Hf2CrIn in P4/mmm by OFR2 → average volume per atom 18.5 Å³/atom
Nb3In in P4/mmm by PBEsol → average volume per atom 18.3 Å³/atom [expt.: Nb3In (Pm-3n): volume = 18.64 Å³/atom (diffraction)]